Simulation summary

- tetragonal ZrAl3, at a pressure of 6 GPa: DFT (r2SCAN) change in volume -4.809 %
- dhcp Al [P6_3/mmc], initial structure: P63/mmc: SevenNet-l3i5 (machine-learned potential) volume 16.5 Å³ per atom; vs lab value: Al (Fm-3m): volume 16.60 Å³/atom (diffraction)
- PbSnCl4, isolated sheet: DFT-PBE ionization energy 6.84 eV
- Zn6S2Se3Te [Cm], -3.6% [010] uniaxial strain: DFT-PBEsol volume 21.8 Å³ per atom
- In3Ga5Se6S2 [P3m1]: rev-vdW-DF2 volume 26.0 Å³ per atom
- AlB3P4 [Imm2]: GFN1-xTB (tight binding) density of states within about 0.2 eV of the Fermi level 0.143 states/eV per atom
- Ba2SnTiO6 [P4/mmm], -3% biaxial strain in the (001) plane: DFT-PBE (remark: doubtful) electron effective mass 0.65 electron masses
- ordered Sc0.5Al0.5N [C2/m]: DFT-PBEsol calculated band gap 0.67 eV
- BiSb3S6 [R3m]: r2SCAN+D3(BJ) hole mass (harmonic mean over directions) 0.300 m_e
- Pb2ZrSnO6 [Amm2], at a pressure of 6 GPa: DFT (r2SCAN) longest distance from O to its first shell of neighbours 2.133 Å, change in volume -3.828 %
- orthorhombic SiSe2 [Ibam], (001) plane strained biaxially by +1.5%: PBEsol+D3 (remark: doubtful: it relaxed to a cell whose proportions differ from the given one's by over 8%) lowest optical phonon at the zone centre (negative if imaginary) 56.60 cm⁻¹
- ordered W0.25Mo0.75O3 [Pm], -1.2% [100] uniaxial strain: rev-vdW-DF2 electron effective mass 0.74 electron masses
- In2Ga3AlSb6 [Pmm2]: DFT-PBEsol lattice constant a 4.423 Å, lattice constant b 13.30 Å, lattice constant c 6.259 Å, density 5.396 g/cm³, mean distance to the nearest neighbour 2.686 Å, shortest distance from In to its first shell of neighbours 2.793 Å
- FePtPdNi [Pmmm], (010) plane strained biaxially by -1.2%: DFT-PBE density of states within about 0.2 eV of the Fermi level 0.883 states/eV per atom, spin polarisation near the Fermi level -56.83 %, largest spin moment on one atom 3.175 μB, energy relative to the unstrained cell 3.250 meV/atom, mean in-plane stress, positive in tension -3.137 GPa
- rutile TiO2 [P4_2/mnm], (001) plane strained biaxially by +0.75%: DFT-PBE lowest optical phonon at the zone centre (negative if imaginary) -109.3 cm⁻¹, mean electronic relative permittivity 7.880, long-wavelength refractive index (mean over directions) 2.807; vs lab value: unstrained TiO2 (rutile, P42/mnm): electronic permittivity 7.37 (weighted mean over directions), refractive index 2.71 (at 500 nm)
- In2GaScAs4 [P3m1]: DFT-PBEsol formation energy -0.34 eV per atom
- MgO: DFT (r2SCAN) shear modulus (Hill average) 138.2 GPa, Young's modulus (Hill average) 326.6 GPa, elastic constant C11 321.1 GPa, elastic constant C12 96.33 GPa, elastic constant C44 158.6 GPa; vs lab value: shear modulus 132 GPa (298 K), Young's modulus 300 GPa (cubic, polycrystal, 293 K), C11 296 GPa (single crystal, 298 K), C12 95.36 GPa (single crystal, 298 K), C44 148 GPa (single crystal, 293 K, ultrasonic)
- MoSeTe, isolated sheet: DFT-PBEsol work function 4.64 eV
- HfMn2 [P6_3/mmc]: LAK calculated band gap 0.00 eV
- ordered Ge0.5Si0.5O2 [Cmmm], +4.5% [001]/[010] shear strain: DFT (r2SCAN) energy relative to the unstrained cell 9.306 meV/atom, shear stress 7.769 GPa
- FeCoB2 [P2_1/m], (001) plane strained biaxially by -0.8%: PET-OMat-S (machine-learned potential) volume 7.8 Å³ per atom
- orthorhombic V2O5 [Pmmn]: MACE-MPA-0+D3(BJ) (machine-learned potential) volume 13.1 Å³ per atom; vs lab value: volume 12.91 Å³/atom (diffraction)
- MnTe [Fm-3m]: DFT (r2SCAN) (remark: not the ground state) density of states within about 0.2 eV of the Fermi level 0.183 states/eV per atom, mean Fermi velocity 4.580 10⁵ m/s, spin polarisation near the Fermi level 60.56 %, largest spin moment on one atom 4.495 μB; vs lab value: MnTe (NiAs type, P63/mmc): ordered moment 5 μB (for Mn)
- EuH2 [Pnma], biaxially strained by +1.5% in the (001) plane, cell otherwise fixed: DFT-PBEsol magnetic moment 2.33 μB per atom